DFT results

## cubic SrF2 (space group Fm-3m)
r²SCAN results
lattice constant a: 5.787 Å
measured: a = 5.792 Å (cubic)

## demicheleite-(Cl) (BiSCl)
r2SCAN0 results
lattice constant a: 7.775 Å
lattice constant b: 3.987 Å
lattice constant c: 10.478 Å
measured: a = 7.75, b = 3.994, c = 9.976 Å (powder X-ray diffraction, on the paper's own axes)

## russellite Bi$_2$WO$_6$
PBEsol results
lattice constant a: 5.459 Å
lattice constant b: 16.534 Å
lattice constant c: 5.464 Å
measured: a = 5.42 Å (russellite, on the paper's own axes)

## Ho-Au compound HoAu$_3$ (space group No. 59)
r2SCANh results
lattice constant a: 4.978 Å
lattice constant b: 6.175 Å
lattice constant c: 5.058 Å
measured: a = 4.966, b = 6.06, c = 5.086 Å (diffraction, on the paper's own axes)

## AuCl3 (space group P21/c)
optB86b-vdW results
lattice constant a: 6.454 Å
lattice constant b: 11.011 Å
lattice constant c: 6.410 Å
cell angle β: 113.53 degrees
measured: a = 6.57, b = 11.04, c = 6.44 Å (X-ray cell quoted from Acta Cryst. 11, on the paper's own axes)

## TlTaS$_3$ (thallium tantalum sulfide) (space group No. 62)
PBEsol results
lattice constant a: 9.138 Å
lattice constant b: 3.465 Å
lattice constant c: 14.156 Å
measured: a = 9.228, b = 3.503, c = 14.209 Å (diffraction, on the paper's own axes)

## hexagonal Laves phase ScFe$_2$ (space group No. 194)
LAK results
lattice constant a: 5.118 Å
lattice constant c: 8.404 Å
measured: a = 4.974, c = 8.135 Å (300 K, powder XRD)

## ZnO (zinc oxide)
r2SCAN+D3 results
lattice constant a: 3.225 Å
lattice constant c: 5.191 Å
measured: a = 3.25, c = 5.206 Å (wurtzite, powder, biosynthesised at pH 12, crystallite size about 15 nm, X-ray diffraction)